First-principles data

r2SCAN+rVV10 gives CaInP12ON21 (P2_1/m, monoclinic) a ρ of 3.59 g/cm3, an energy relative to competing phases of -23 meV atom⁻¹ and an energy of cohesion of 4.92 eV atom⁻¹.

r2SCAN predicts that Ti5S8 (C2/m, monoclinic) has a net spin moment of 0.00 μ_B/atom.

r2SCAN gives MgZnAs4 (P222_1, orthorhombic) a calculated band gap of 1.42 eV.

r2SCAN gives NiCo3As4HTe4 (P1) (no spin) a heat of formation of -0.12 eV atom⁻¹.

r2SCAN+rVV10 gives SnICl (Pca2_1, orthorhombic) a ρ of 4.78 g/cm3, an energy relative to competing phases of 24 meV atom⁻¹ and an energy of cohesion of 2.94 eV atom⁻¹.

an estimate of Ce³⁺'s light (PBEsol ΔSCF and a learned potential's force constants) predicts that Ca3MgHfSi3O12 (Ia-3, cubic) has an estimated Ce³⁺ Stokes shift of 0.27 eV and a predicted full width at half maximum of each of the two Ce³⁺ emission sub-bands at room temperature of 221 meV.

r2SCAN+rVV10 gives tricesium arsenide (Cs3As) (P6_3cm, hexagonal) a compression modulus of 11 GPa.

r2SCAN+U gives Zn3RuW4O16 (P2/c) a net spin moment of 0.00 μ_B/atom.